DFT results

orthorhombic VMo5 in No. 65, (100) facet, 8.8 Å thick layer | r²SCAN | calculated band gap: 0.00 eV
tetragonal La3Fe2N3P2 in No. 139 | PBEsol+DMFT | calculated band gap: 0.00 eV
LaBi2Sc3O9 in Cm | GW (G0W0@r²SCAN) | calculated band gap: 3.20 eV
Al8C2S5O3 in P1 | r²SCAN0 | calculated band gap: 4.85 eV
monoclinic FeCo2 in No. 12, (110) facet, 13.6 Å thick layer | HSEsol | calculated band gap: 0.00 eV
tetragonal Pt3Ag2 in No. 139 | PBEsol | calculated band gap: 0.00 eV
Ru3PtGeSi3, thin film exposing the (110) face, ≈11-Å-thick layer | PBEsol | calculated band gap: 0.00 eV
orthorhombic TiIrGe in No. 62 | HSE06 | calculated band gap: 0.00 eV [experiment: band gap 0 eV (a metal, no gap)]
orthorhombic IrAl3 in No. 63, (001) facet, 8.4 Å thick layer | r²SCAN | calculated band gap: 0.00 eV
SnGeSTe in Pm, sheet, 2 layers | HISS | calculated band gap: 0.59 eV
trigonal Rh2Au3Zn4 in No. 164, (10-10) facet, 11.1 Å thick layer | vdW-DF3-opt1 | calculated band gap: 0.00 eV
orthorhombic In3Ag5 in No. 38 | r²SCAN | calculated band gap: 0.00 eV